{"compound": "CaMnBi2", "space_group": "P4/nmm", "system": "-1% biaxial strain in the (110) plane", "method": "PBE", "DOS near EF (about ±0.2 eV) [states/eV per atom]": 0.321, "largest on-site spin moment [μ_B]": 4.301, "experimental value": "unstrained CaMnBi2 (P4/nmm): ordered moment 3.68 μB (single crystal, for Mn, 50 K, single-crystal neutron diffraction)"}
{"compound": "MoVS2Se2", "space_group": "P3m1", "system": "+2.4% biaxial strain in the (0001) plane", "method": "PBE+D3(BJ)", "total magnetic moment per atom [μB/atom]": 0.13}
{"compound": "PbZnNCl", "space_group": "P3m1", "system": "biaxial ε∥ = +1.5%, (0001) plane", "method": "HSE06@PBE", "calculated Eg^dir [eV]": 2.693}
{"compound": "RbTlF4", "space_group": "P4/mbm", "method": "PBE", "density ρ [g/cc]": 4.974, "average nearest-neighbor distance ⟨dNN⟩ [Å]": 2.348, "cell length a [Å]": 5.964, "c [Å]": 6.867, "average of the 6 shortest interatomic distances from the Tl site [Å]": 2.194, "experimental value": "RbTlF4 (Pca21): density 5.77 g/cm³ (measured density)"}
{"compound": "Ga3In3As2Sb4", "space_group": "Cm", "method": "PET-OMAD-S (machine-learned potential)", "formation energy per atom [eV atom⁻¹]": -0.11}
{"compound": "Au2In3Sb", "space_group": "R3m", "system": "-2.25% biaxial strain in the (0001) plane, other dimensions held", "method": "SCAN", "DOS near EF (about ±0.2 eV) [states/eV per atom]": 0.316}
{"compound": "cubic LaAlO3", "space_group": "Pm-3m", "system": "-3% uniaxial strain along [111]", "method": "HSE06@PBE", "calculated VBM–CBM gap [eV]": 5.12, "experimental value": "unstrained LaAlO3 (rhombohedral perovskite, R-3c): band gap 5.5 eV (single crystal, 300 K, VUV optical absorption)"}
{"compound": "Fe2S2O9", "space_group": "Fdd2", "method": "PBE+U", "cell volume per atom [Å3/atom]": 17.1}
{"compound": "ordered W0.75Mo0.25S1.5Te0.5", "space_group": "Pm", "system": "biaxial ε∥ = -0.75%, (001) plane", "method": "r2SCAN+D3(BJ)", "cell length a [Å]": 5.565, "b lattice parameter [Å]": 3.235, "c [Å]": 13.19, "density ρ [g/cc]": 7.666, "average nearest-neighbor distance ⟨dNN⟩ [Å]": 2.446, "minimum first-shell distance around Mo [Å]": 2.400}
{"compound": "NbP", "space_group": "I41md", "system": "+0.5% biaxial strain in the (001) plane", "method": "r2SCAN", "elastic strain energy [meV/atom]": 1.017, "average in-plane stress (σxx + σyy)/2 (tensile > 0) [GPa]": 1.982}
{"compound": "ordered InP0.6As0.4", "space_group": "I-4m2", "method": "SCAN", "formation energy per atom [eV atom⁻¹]": -0.32}
{"compound": "rhombohedral BiAlO3", "space_group": "R3c", "system": "+2.4% uniaxial strain along [0001]", "method": "PBEsol", "cell volume per atom [Å3/atom]": 11.3}
{"compound": "In3Al5Sb8", "space_group": "Cm", "system": "+2% biaxial strain in the (010) plane", "method": "PBEsol", "elastic strain energy [meV/atom]": 7.424, "average in-plane stress (σxx + σyy)/2 (tensile > 0) [GPa]": 1.885}
{"compound": "fluorite-type SrCl2", "space_group": "Fm-3m", "method": "MACE-MPA-0 (machine-learned potential)", "cell volume per atom [Å3/atom]": 28.9, "experimental value": "volume 28.30 Å³/atom (diffraction)"}
{"compound": "TaReS2Te2", "space_group": "P3m1", "system": "biaxial ε∥ = +0.75%, (0001) plane", "method": "r2SCAN+rVV10", "DOS near EF (about ±0.2 eV) [states/eV per atom]": 0.799}
{"compound": "Zr2TiGeO8", "space_group": "Cm", "method": "B3LYP", "calculated VBM–CBM gap [eV]": 5.04}
{"compound": "Al2B4N5P", "space_group": "Cm", "method": "r2SCAN+rVV10", "DOS near EF (about ±0.4 eV) [states/eV per atom]": 0.083}
{"compound": "rock-salt HfN", "space_group": "Fm-3m", "method": "PBEsol", "cell length a [Å]": 4.497, "density ρ [g/cc]": 14.06, "average nearest-neighbor distance ⟨dNN⟩ [Å]": 2.248, "minimum first-shell distance around N [Å]": 2.248, "distance from N to its farthest first-shell neighbor [Å]": 2.248, "experimental value": "a = 4.526 Å (cubic), density 13.8 g/cm³ (cubic, 298 K)"}
{"compound": "cubic perovskite KMnF3", "space_group": "Pm-3m", "method": "SevenNet-0 (machine-learned potential)", "bulk elastic modulus [GPa]": 55, "experimental value": "bulk modulus 64.9 GPa (adiabatic)"}
{"compound": "PbCdBr4", "system": "two-dimensional (2D) nanosheet, biaxial in-plane strain ε = +0.5%", "method": "PBEsol", "average nearest-neighbor distance ⟨dNN⟩ [Å]": 2.820, "height difference Δz between the highest and lowest atoms [Å]": 3.270, "minimum first-shell distance around Br [Å]": 2.770, "distance from Br to its farthest first-shell neighbor [Å]": 3.020}
{"compound": "AlBNP", "space_group": "P-6m2", "system": "-2% biaxial strain in the (0001) plane", "method": "PET-OMat-S+D3(BJ) (machine-learned potential)", "cell volume per atom [Å3/atom]": 13.5}
{"compound": "CsRbMn2F10", "space_group": "Pmc21", "method": "PBE+U", "formation energy per atom [eV atom⁻¹]": -2.79}
{"compound": "InGaO3", "space_group": "R3c", "method": "PBEsol", "reciprocal of the direction-averaged inverse hole effective mass [mₑ]": 1.524}
{"compound": "ordered Mg0.625Cd0.375S", "space_group": "P-4", "method": "PBEsol", "calculated Eg^dir [eV]": 2.363}
{"compound": "ordered Cd0.5Zn0.5Te", "space_group": "R3m", "method": "vdW-DF-C09", "lowest q = 0 optical phonon frequency ν_opt (minus sign if imaginary) [cm^-1]": 32.75}
{"compound": "HfZrSe4", "system": "sheet, -2.4% uniaxial strain in its plane, at right angles to a shortest lattice vector", "method": "HSEsol", "calculated VBM–CBM gap [eV]": 0.74}
{"compound": "HgSbSeS2", "system": "two-dimensional (2D) nanosheet, biaxial in-plane strain ε = +3.2%", "method": "PBEsol", "ionization potential (IP) [eV]": 6.03}
{"compound": "In", "space_group": "Pm-3m", "method": "PBE", "density ρ [g/cc]": 6.537, "average nearest-neighbor distance ⟨dNN⟩ [Å]": 3.078, "cell length a [Å]": 3.078, "average of the 6 shortest interatomic distances from the In site [Å]": 3.078, "experimental value": "In (face-centred tetragonal, I4/mmm): density 7.31 g/cm³ (293 K)"}
{"compound": "ordered Sn0.1Si0.4Ge0.5", "space_group": "I-4", "system": "+1.6% uniaxial deformation along [001]", "method": "r2SCAN", "CBM effective mass [mₑ]": 0.26}
{"compound": "Na5LiS6", "space_group": "Amm2", "system": "biaxial ε∥ = -0.75%, (001) plane", "method": "LDA", "reciprocal of the direction-averaged inverse hole effective mass [mₑ]": 0.938}
{"compound": "YSe", "space_group": "Fm-3m", "system": "on the lattice of YS", "method": "WC", "calculated VBM–CBM gap [eV]": 0.00, "experimental value": "unstrained YSe (Fm-3m): band gap 0 eV (a metal, no gap)"}
{"compound": "Si4CGe3", "space_group": "Amm2", "system": "-1.6% uniaxial deformation along [010]", "method": "PBEsol", "elastic strain energy [meV/atom]": 2.413, "applied uniaxial stress (σ > 0 for tension) [GPa]": -2.671}